First-principles data

Crystal	Space group	System	Method	Remark	Result	observed
dicopper tin trisulfide (Cu2SnS3)	Cm, #8	Cm site ordering	revTPSS	doubtful: it includes the strain energy of another functional's geometry	ΔH_f -0.19 eV atom⁻¹	Cu2SnS3 (Cc): formation enthalpy = -263.8 kJ/mol, or -0.4557 eV/atom (powder, measured enthalpy of 2CuS + SnS reaction)
thallium antimony ditelluride (TlSbTe2)	P4/mmm, #123	-	GGA-PBEsol	-	ΔH_f 0.06 eV atom⁻¹	-
TiRuV4W2O20	Pm, #6	uniaxial strain ε = +1.2% along [001]	GGA-PBE	-	strain energy E_s 0.684 meV/atom; longitudinal stress in uniaxial tension (+) or compression (−) 1.171 GPa	-
coloradoite (mercury(II) telluride)	-	pressure: 3 GPa	Stillinger-Weber (force field)	without LO-TO splitting	highest Γ-point phonon frequency 181 cm-1	HgTe (zinc blende, F-43m): highest zone-centre phonon = 116 cm⁻¹ (film, 1.5 K, resonant Raman scattering)
Sc5Al2N7	R-3m, #166	-	PET-OMAD-S+D3(BJ) (machine-learned potential)	-	Hill shear modulus 160.2 GPa; Hill-averaged Young's modulus 389.0 GPa; single-crystal elastic constant C11 449.5 GPa; single-crystal elastic constant C12 119.3 GPa; single-crystal elastic constant C13 111.7 GPa; single-crystal elastic constant C33 460.2 GPa	-
beta-trisilicon tetranitride	P63/m, #176	-0.8% equibiaxial strain in (10-10)	GGA-PBEsol	-	volume 10.4 A^3/atom	unstrained Si3N4 (P63/m): volume = 10.40 Å³/atom (295 K, diffraction)
molybdenum (Mo)	Fm-3m, #225	-	r²SCAN	doubtful: it includes the strain energy of another functional's geometry	structural energy difference ΔE relative to the bcc phase 495.7 meV/atom	-
Li4RhH4	I4/m, #87	-	optB88-vdW	-	theoretical electronic band gap 0.00 eV	-
NaCaLaI6	P312, #149	-	GGA-PBEsol	-	directionally averaged hole effective mass (harmonic mean) 0.753 m₀	-
Sr2BiTaO6	Pmm2, #25	-	rev-vdW-DF2	-	crystallographic density D_x 6.520 g/cc; mean NN distance 2.103 angstrom; unit-cell edge length a 3.984 angstrom; lattice parameter b 7.761 angstrom; c lattice constant 5.446 angstrom; mean distance between the strontium site and the 6 closest atoms 2.697 angstrom	-
ordered Hg0.375Zn0.625Se	Pm, #6	+1% equibiaxial strain in (001)	GGA-PBE	-	unit-cell edge length a 7.340 angstrom; lattice parameter b 4.224 angstrom; c lattice constant 13.88 angstrom; crystallographic density D_x 6.113 g/cc; mean NN distance 2.532 angstrom; minimum first-shell distance around Se 2.471 angstrom	-
HfGe3Si2N8	Pm	-	GGA-PBE	-	mean distance between the hafnium site and the 4 closest atoms 1.995 angstrom	-
honeycomb sodium iridate	-	uniaxial strain ε = +2.4% along [010]	GGA-PBE	-	total magnetic moment per atom 0.17 μB per atom	-
Hg2ZnS3	I-4m2, #119	-	PET-OMat-S+D3(BJ) (machine-learned potential)	-	Hill shear modulus 19.06 GPa; Hill-averaged Young's modulus 51.80 GPa; single-crystal elastic constant C11 92.64 GPa; single-crystal elastic constant C12 34.78 GPa; single-crystal elastic constant C13 54.56 GPa; single-crystal elastic constant C33 79.29 GPa	-
NaBiO2	R-3m, #166	-	GGA-PBEsol	-	volume 15.0 A^3/atom	NaBiO2 (C2/c): volume = 15.60 Å³/atom (diffraction)
trigonal tellurium	P3221, #154	uniaxial strain ε = -1% along [1-100]	PBE+D3(BJ)	-	volume 32.0 A^3/atom	unstrained Te (P3221): volume = 33.77 Å³/atom (diffraction)
SrHfTa2O8	Cm, #8	-	GGA-PBEsol	-	ΔH_f -3.11 eV atom⁻¹	-
Nb2Co2CuAg	Pmma	+4.5% shear strain between [100] and [010]	AM05	-	total magnetic moment per atom 0.15 μB per atom	-
HfMoN2	P-6m2, #187	-	PET-OMat-S (machine-learned potential)	-	volume 10.7 A^3/atom	-
RuNi2Ge	Fm-3m, #225	-	WC	-	electronic density of states near the Fermi level (within about 0.2 eV) 1.344 states/eV per atom; average v_F 1.684 10⁵ m/s	-
ScTiBiAlO6	R3, #146	-1.6% equibiaxial strain in (0001)	GGA-PBEsol	-	lattice strain perpendicular to the (0001) planes 3.941 %	-
TaNb2ReS8	P2/m, #10	-	r2SCAN+rVV10	doubtful: it includes the strain energy of another functional's geometry	ΔH_f -1.03 eV atom⁻¹	-
AuSn3	Pm-3m, #221	-	AM05	-	ΔH_f 0.01 eV atom⁻¹	-
Nb4Te3	R-3m	-	optB88-vdW	-	volume 22.4 A^3/atom	-